Simulation summary

## CuBiTe₂ in P3m1
DFT-LDA results
remark: doubtful
⟨vF⟩: 4.033 10⁵ m/s

## magnesium orthogermanate (Mg₂GeO₄) in P3̄m1, -0.8% uniaxial strain along [11-20]
rigid-ion Morse (force field) results
average volume per atom: 11.4 Å^3/atom
experiment: unstrained Mg2GeO4 (Fd-3m): volume = 10.01 Å³/atom (diffraction)

## BiSbTe₃, freestanding sheet, +0.5% biaxial strain in its plane
PBEsol+D3(BJ) results
VBM depth below vacuum: 5.02 eV

## TiSnS₂Se₂ in P2/m, -3% biaxial strain in the (100) plane, other dimensions held
PBE+D3(BJ) results
average DOS within approximately ±0.2 eV of the Fermi level: 0.213 states/eV per atom
ΔE vs. the undeformed cell: 19.29 meV per atom
mean in-plane stress σ∥ (positive = tensile): -4.853 GPa